Compound & Symmetry & measured & Functional & Remark & Result \\
\hline
SnZn$_2$Sc$_2$ & Cmmm, no. 65 & - & hybrid DFT (HSE06) & - & incompressibility 79 GPa \\
ReB$_2$ & P6$_3$/mmc, no. 194 & - & DFT (r2SCAN) & - & lowest zone-center optical phonon frequency (negative if imaginary) 41.62 cm-1 \\
Al$_4$NAs$_2$Sb & I$\bar{4}$, no. 82 & - & vdW-DF-cx & doubtful: it includes the strain energy of another functional's geometry & E$_f$ -0.49 eV atom⁻¹ \\
Rb$_2$TeO$_4$ & I4/mmm, no. 139 & - & DFT (PBEsol) & - & mean atomic volume 16.1 A^3/atom \\
MgYInCu & F-43m & - & TM & - & E$_f$ -0.26 eV atom⁻¹ \\
MnSeTe & P3m1, no. 156 & - & r2SCAN+rVV10 & - & cell parameter a 3.739 Å; unit-cell edge length c 5.820 Å; density 6.164 g cm⁻³; avg. NN distance r$_{NN}$ 2.574 Å \\
BaSrZnAs2 & Cmc21 & - & DFT (r2SCAN) & - & hole effective mass (harmonic mean over directions) 0.295 m_0; modulus of rigidity (Hill average) 25.38 GPa; VRH Young's modulus 63.62 GPa; Poisson's ratio from the Hill-averaged bulk and shear moduli 0.253; longitudinal wave velocity of the polycrystalline aggregate 3.896 km/s \\
BP & R$\bar{3}$m, no. 166 & BP (F-43m): volume 11.68 Å³/atom (diffraction) & DFT (r2SCAN) & - & mean atomic volume 11.7 A^3/atom \\
Al$_7$Ir & Cmmm, no. 65 & - & DFT (PBEsol) & - & lowest zone-center optical phonon frequency (negative if imaginary) 94.51 cm-1; dimensionless electron–phonon coupling λ$_{el}$-ph 0.502; electronic mean free path ℓ at room temperature 8.045 nm \\
Ag$_2$AsS$_3$ & Imm2, no. 44 & - & SG4 & - & mean atomic volume 21.4 A^3/atom \\
Sn2GeSi & Cm & - & WC & doubtful & average Fermi velocity 8.434 10⁵ m/s \\
GaCoGe & F$\bar{4}$3m, no. 216 & - & vdW-DF3-opt2 & without LO-TO splitting & highest-frequency Γ mode without LO–TO splitting 218 cm-1 \\